Computed values

Task: estimate the SevenNet-l3i5 (machine-learned potential) result for AgPF₄ (P4/mmm).
Answer: atomic volume 12.9 A^3/atom

Task: estimate the rVV10 result for PdSnS₃ (C2/m).
Answer: atomic volume 24.0 A^3/atom

Q: What does r2SCAN meta-GGA give for Na₇NbO₆ (R3)?
A: The atomic volume is 12.9 A^3/atom.

Task: estimate the DFT (PBEsol) result for Cd₂Sn₂S₃Se (R3m).
Answer: calculated bandgap energy 0.00 eV

Q: What does BLYP give for Cs2MgI4 (I4/mmm)?
A: The C33 is 16.40 GPa, the C44 is 2.95 GPa, the Hill-averaged Poisson ratio is 0.292, the polycrystalline P-wave velocity is 1.953 km s⁻¹, the polycrystalline shear wave velocity is 1.058 km s⁻¹ and the Debye characteristic temperature from elastic data is 94.07 K.

Q: What does MS-B86bl give for Ti₃GaC₂ (P6₃/mmc)?
A: The atomic volume is 12.6 A^3/atom.

Q: What does HSE06 hybrid DFT give for Li2CdGeS2Te2 (Fmm2)?
A: The wavenumber of the lowest-lying optical phonon at the Brillouin zone centre (negative if imaginary) is 48.14 1/cm.

Q: What does r2SCAN meta-GGA give for CsRbBr₂ (P4/mmm) (remark: without LO-TO splitting)?
A: The highest phonon wavenumber at q = 0 (without LO–TO splitting) is 96 1/cm.

Q: What does DFT-LDA give for SnGe₂ (C2/m)?
A: The mean density of states in a window of roughly ±0.4 eV centred on EF is 0.076 states/eV per atom.

Q: What does HSE06+D3 give for ScHBrI (P6₃mc) (same cell size and shape as YHBrI) (remark: without LO-TO splitting)?
A: The highest phonon wavenumber at q = 0 (without LO–TO splitting) is 901 1/cm.

Q: What does DFT (PBEsol) give for CaAg₂SnTe₄ (I4̄2m)?
A: The formation enthalpy is -0.39 eV/atom.

Task: estimate the r2SCAN+D3(BJ) result for Ba₃AsCl₃ (Pm3̄m).
Answer: formation enthalpy -2.38 eV/atom

Task: estimate the DFT (PBEsol) result for NaCaP (P4/nmm).
Answer: static k value 19.1

Q: What does r2SCAN meta-GGA give for purple plague (AuAl2) (Fm-3m) (+2.4% biaxial strain in the (001) plane)?
A: The mean density of states in a window of roughly ±0.2 eV centred on EF is 0.295 states/eV per atom, the average Fermi velocity is 10.90 10⁵ m/s, the energy relative to the unstrained structure is 8.556 meV atom⁻¹ and the average of the two in-plane principal stresses (tension taken as positive) is 3.250 GPa.

Task: estimate the r2SCAN meta-GGA result for YWO₄ (C2/c).
Answer: atomic volume 12.1 A^3/atom

Task: estimate the PBEsol+SOC result for Ca₄CdCuO₆ (C2/m).
Answer: magnetic moment per atom 0.08 μB per atom

Task: estimate the r2SCAN meta-GGA result for TiNb₂ (P6₃/mmc).
Answer: formation enthalpy 0.12 eV/atom

Q: What does DFT (PBEsol) give for La₂AgCd₃ (P6̄m2) (same cell size and shape as La₂AgIn₃)?
A: The average nearest-neighbor distance is 3.004 Å and the mean radius of the first coordination shell around the cadmium site is 3.189 Å.

Task: estimate the r2SCAN meta-GGA result for Ca₃Zn₃S₅Se (P3m1).
Answer: wavenumber of the lowest-lying optical phonon at the Brillouin zone centre (negative if imaginary) -25.17 1/cm, mean clamped-ion dielectric constant 4.572, static refractive index n(0) averaged over directions 2.138 and birefringence (ne − no) -0.096

Q: What does DFT-LDA give for RbLuTe₂ (R3̄m)?
A: The atomic volume is 33.2 A^3/atom.

Task: estimate the SevenNet-l3i5 (machine-learned potential) result for RbCdInF6 (P312).
Answer: wavenumber of the lowest-lying optical phonon at the Brillouin zone centre (negative if imaginary) 67.18 1/cm

Task: estimate the optPBE-vdW result for CaPtZn₂ (P4/mmm).
Answer: mean density of states in a window of roughly ±0.2 eV centred on EF 0.401 states/eV per atom, shear modulus (VRH average) 23.70 GPa, polycrystalline Young's modulus (Hill) 63.54 GPa, C11 97.34 GPa, C12 65.31 GPa and C13 46.05 GPa

Task: estimate the r2SCAN meta-GGA result for Sc₄Se₅S (Pm).
Answer: formation enthalpy -1.99 eV/atom

In the lab, Au (Fm-3m) shows a volume of 16.96 Å³/atom (diffraction).
Task: estimate the DFT (PBEsol) result for Au (R3̄m).
Answer: atomic volume 17.0 A^3/atom

Q: What does MS0 give for Cr3Si-type Mo₃Pt (remark: doubtful: the average over energy may be far from the value at the Fermi level itself, and can even change the other way)?
A: The mean density of states in a window of roughly ±0.2 eV centred on EF is 1.009 states/eV per atom.

Task: estimate the LDA (VWN) result for NiPd₄Al₅ (P4/mmm) (same cell size and shape as NiCu₄Al₅).
Answer: mean density of states in a window of roughly ±0.2 eV centred on EF 0.315 states/eV per atom

In experiments on unstrained MoSe2 (P63/mmc), the smallest direct gap is 1.55 eV (single crystal, 300 K, A exciton transition energy, exciton binding not added, piezoreflectance).
Task: estimate the HSE06+D3(BJ) result for 3R-MoSe2 (R3m) (+2.4% biaxial strain in the (0001) plane).
Answer: calculated direct band gap 1.638 eV

Task: estimate the Hartree-Fock result for chalcopyrite MgGeAs₂ (at a pressure of 1.5 GPa) (remark: without LO-TO splitting).
Answer: highest phonon wavenumber at q = 0 (without LO–TO splitting) 315 1/cm

Task: estimate the r2SCAN+D3(BJ) result for CdHgS₂ (C2).
Answer: highest zone-center phonon frequency of the computed cell 332.1 1/cm

Task: estimate the PET-OMat-S (machine-learned potential) result for Ti₃NbCu₂ (P4/mmm).
Answer: wavenumber of the lowest-lying optical phonon at the Brillouin zone centre (negative if imaginary) 98.55 1/cm

Task: estimate the BEEF-vdW result for K₂CdSiS₄ (I4̄2m).
Answer: electron effective mass 0.39 m_e

Q: What does DFT (PBEsol) give for In₇P₂As₄Sb (R3m)?
A: The formation enthalpy is -0.16 eV/atom.